Simulation summary

Calculations on Lu replacing Ti in Cu3Au-type TiPt3 (1 of 8 replaced) with HISS (remark: doubtful) yield a density of electronic states g(E) within roughly 0.4 eV on either side of the Fermi level of 0.197 states/eV per atom.
Calculations on PdAu2Zn6(100) (space group C2/m, monoclinic) (16.7 Å thick film) with DFT-r2SCAN yield an electron work function of 4.27 eV.
With r²SCAN+SOC, we obtain for a neutral Cu vacancy (site 4 of 11) in Cu11Sb3 (space group Pm) (28-atom cell) a density of electronic states g(E) within roughly 0.4 eV on either side of the Fermi level of 0.259 states/eV per atom.
Calculations on the neutral C vacancy (next to 3 Nb and 1 Si) in NbTi2Si2C5 (space group P3m1, trigonal) (30 atoms/cell) with DFT-r2SCAN yield an avg. 1NN radial relaxation around the defect (+ outward, − inward) of -0.182 angstrom and a largest host-atom relaxation distance of 0.196 angstrom.
With SevenNet-0 (machine-learned potential), we obtain for Zr5MnSb2 (space group I4/mcm) a volume of 21.3 Å³ per atom.
Calculations on the (001) surface of AuSnSb (space group Pbca) (13.1 Å film) with DFT-r2SCAN yield a surface energy γ of 0.51 J/m².
With MS-PBEl, we obtain for NiCu2Al(100) (space group I-4m2, tetragonal) (3.6 Å thick film) (remark: doubtful: it includes the strain energy of another functional's geometry) a surface energy γ of 1.86 J/m².
With r²SCAN+D3(BJ), we obtain for I replacing Se in P2Se (space group P21/m, monoclinic) (1 of 8 replaced) a substitutional energy of 0.70 eV.
With r²SCAN+D3(BJ), we obtain for a sheet of YHBrI (space group P63mc) (3 layers) a cleavage energy Ecl of 0.25 J/m².
Calculations on a neutral Mo interstitial in MoCoGe4 (space group Pmc21, orthorhombic) (24-atom simulation cell, with respect to the elemental phases) with DFT-r2SCAN yield an energy of formation of 3.17 eV.
Calculations on Sr replacing Ta in wolframite-type gallium tantalate (1 of 4 replaced) with DFT-r2SCAN yield a calculated width of the largest electronic gap close to EF of 3.259 eV and a calculated energy gap between occupied and unoccupied states of 0.413 eV. In the lab, undoped GaTaO4 (P2/c) shows a band gap of 4.61 eV (powder, diffuse reflectance).
With SevenNet-l3i5 (machine-learned potential), we obtain for AgBF5 (space group P4/n) a volume of 13.6 Å³ per atom. In experiments on AgBF5 (P4/n), the volume is 12.86 Å³/atom (diffraction).
With DFT-r2SCAN, we obtain for NbNi4P2(001) (space group P42/mnm, tetragonal) (3.5 Å thick film) a mean nearest-neighbour (NN) spacing of 2.284 angstrom, a film thickness (nucleus to nucleus) of 2.014 angstrom and a minimum interatomic distance of 2.239 angstrom.
Calculations on PdNb2Se6 (space group C2/m) with DFT (LDA) yield a density of electronic states g(E) within roughly 0.4 eV on either side of the Fermi level of 0.250 states/eV per atom.
Calculations on CdHg2STe2 (space group Imm2, orthorhombic) with Stillinger-Weber (force field) (remark: without LO-TO splitting) yield a highest-frequency Γ mode without LO–TO splitting of 344 cm⁻¹.
Calculations on Hf4Si3Ge (space group Pm-3m) with PET-OMAD-S (machine-learned potential) yield a Hill-averaged shear modulus GH of 50.41 GPa, an E_VRH of 133.0 GPa, a maximum zone-centre vibrational frequency of the computational cell of 346.4 cm⁻¹, a ΔH_mix relative to HfSi (Fm-3m) and HfGe (Fm-3m) of 2.736 meV/atom and a polycrystalline Poisson's ratio ν (Hill average) of 0.319.